formula & symmetry & case & method & remark & result & lab value \\
\hline
ZrNiCuSi$_{2}$ & I$\bar{4}$m2, #119 & +2.4% uniaxial deformation along [100] & hybrid DFT (HSE06) & - & calculated band gap 0.00 eV & - \\
sodium nitrite & C2, #5 & - & hybrid DFT (HSE06) & doubtful: it relaxed to a cell whose proportions differ from the given one's by over 8% & calculated band gap 4.17 eV & NaNO2 (Imm2): optical gap = 3.14 eV (293 K) \\
InRuAs & P$\bar{6}$2m, #189 & - & MACE-MPA-0 (machine-learned potential) & without LO-TO splitting & highest Γ-point phonon frequency 207 cm^-1 & - \\
LaAuO & P4/nmm, #129 & - & hybrid DFT (HSE06) & - & calculated band gap 0.39 eV & - \\
VPt & P4/mmm & - & OFR2 & - & cell volume per atom 13.9 A^3/atom & volume = 14.08 Å³/atom (diffraction) \\
Sn2TeSe4S2 & C2 & - & SCAN & - & average electron effective mass 0.48 m_0 & - \\
HfSn$_{3}$S$_{3}$Se$_{5}$ & P3m1, #156 & +1.5% [11$\bar{2}$0] uniaxial strain, lateral dimensions fixed & HSE06+D3(BJ) & - & calculated smallest direct gap 1.518 eV; strain-induced change in total energy 2.108 meV atom⁻¹; σ$_{uniaxial}$ (tensile > 0) 1.881 GPa & - \\
In$_{4}$Se$_{3}$S$_{2}$ & C2/m, #12 & - & DFT (r2SCAN) & - & a-axis lattice constant 13.39 angstrom; lattice parameter b 3.954 angstrom; c lattice constant 9.832 angstrom; mass per unit volume 5.654 g/cm³; mean NN distance 2.717 angstrom; conventional unit cell angle β 121.0 deg & - \\
BaAgIBr$_{2}$ & C2/m, #12 & - & DFT-PBEsol & - & aggregate compressional wave velocity V$_{P}$ 2.614 km s⁻¹; S-wave velocity of the polycrystalline material 1.283 km s⁻¹; θ$_{D}$ from the mean sound velocity 131.4 K & - \\
ZrAuCu$_{4}$ & F$\bar{4}$3m, #216 & +1.6% (111) biaxial strain & DFT (r2SCAN) & - & cell volume per atom 14.1 A^3/atom & - \\
Nb$_{4}$Ti$_{3}$Mo$_{2}$ & P$\bar{3}$m1, #164 & - & MS-PBEl & - & DOS near E$_{F}$ (about ±0.2 eV) 1.385 states/eV per atom & - \\
ordered CdGe$_{0.5}$Si$_{0.5}$N$_{2}$ & I$\bar{4}$, #82 & - & GAM & without LO-TO splitting & highest Γ-point phonon frequency 798 cm^-1 & - \\
silver hexafluoroantimonate & R$\bar{3}$, #148 & - & GW (G0W0 from r2SCAN) & - & calculated smallest direct gap 5.057 eV & - \\
ordered Hg$_{0.25}$Cd$_{0.75}$O & Pmmm, #47 & - & DFT-PBEsol & - & highest Γ-point phonon frequency of the simulation cell 409.9 cm^-1 & - \\
Ge$_{3}$H$_{12}$GaN & R3m, #160 & - & rVV10 & - & calculated band gap 3.95 eV & - \\
ZrNb$_{2}$ & Fmmm, #69 & - & hybrid DFT (HSE06) & - & cell volume per atom 19.7 A^3/atom & - \\
Sn$_{2}$ZrSe$_{6}$ & R$\bar{3}$, #148 & - & vdW-DF2 & - & lowest q = 0 optical phonon frequency ν$_{opt}$ (minus sign if imaginary) -39.78 cm^-1 & - \\
Ba$_{2}$CaSi$_{6}$ & R$\bar{3}$, #148 & - & PET-OMAD-S (machine-learned potential) & - & formation energy per atom -0.40 eV/atom & - \\
ZnY$_{2}$Sc & P4/mmm, #123 & - & PET-MAD-S 1.6 (machine-learned potential) & without LO-TO splitting & highest Γ-point phonon frequency 172 cm^-1 & - \\
HfNb$_{2}$N & P4/nmm, #129 & - & HSE12s & without LO-TO splitting & highest Γ-point phonon frequency 552 cm^-1 & - \\
TiNbGaAl & Pmmm, #47 & +1% (100) biaxial strain & DFT-PBEsol & - & lowest q = 0 optical phonon frequency ν$_{opt}$ (minus sign if imaginary) 168.8 cm^-1 & - \\
MgZr3 & Pmm2 & - & hybrid DFT (HSE06) & doubtful: it includes the strain energy of another functional's geometry & formation energy per atom 0.10 eV/atom & - \\
Pb2FeNbO6 & P4/mmm & - & mBEEF & - & cell volume per atom 12.9 A^3/atom & - \\
Cd2AlPN4 & Pmn21 & - & hybrid DFT (HSE06) & - & cell volume per atom 12.0 A^3/atom & - \\
Hf$_{2}$ZrVN$_{4}$ & P$\bar{6}$m2, #187 & - & DFT (r2SCAN) & - & mass per unit volume 10.48 g/cm³; mean NN distance 2.208 angstrom; a-axis lattice constant 3.069 angstrom; c lattice constant 10.79 angstrom; average V-site bond length (6 nearest neighbors) 2.156 angstrom & - \\
NiAuSn & I4/mmm & -0.75% uniaxial strain along [100] & SevenNet-0 (machine-learned potential) & without LO-TO splitting & highest Γ-point phonon frequency 181 cm^-1 & - \\
iron chromium sulfide & C2/m, #12 & at 6 GPa & DFT (LDA) & - & cell volume per atom 12.2 A^3/atom & FeCr2S4 (Fd-3m) at ambient pressure: volume = 17.83 Å³/atom (diffraction) \\
Ge$_{2}$C & I$\bar{4}$m2, #119 & - & hybrid DFT (HSE06) & doubtful & calculated band gap 0.39 eV & - \\
vanadium arsenide & I4$_{1}$md, #109 & - & optPBE-vdW & - & lowest q = 0 optical phonon frequency ν$_{opt}$ (minus sign if imaginary) 151.1 cm^-1 & - \\
Ti$_{3}$In$_{3}$Al$_{2}$ & P$\bar{6}$2m, #189 & - & vdW-DF3-opt2 & - & DOS near E$_{F}$ (about ±0.2 eV) 0.883 states/eV per atom & - \\
Rh2O3(II)-type indium oxide & - & - & r2SCAN+D4 & - & lowest q = 0 optical phonon frequency ν$_{opt}$ (minus sign if imaginary) 96.05 cm^-1; average high-frequency dielectric constant 4.648; directionally averaged long-wavelength refractive index 2.156 & In2O3 (Ia-3): electronic permittivity = 4.5, refractive index = 2.1 \\
Na3TaS2Se2 & Fmm2 & - & DFT-PBEsol & without LO-TO splitting & highest Γ-point phonon frequency 424 cm^-1 & - \\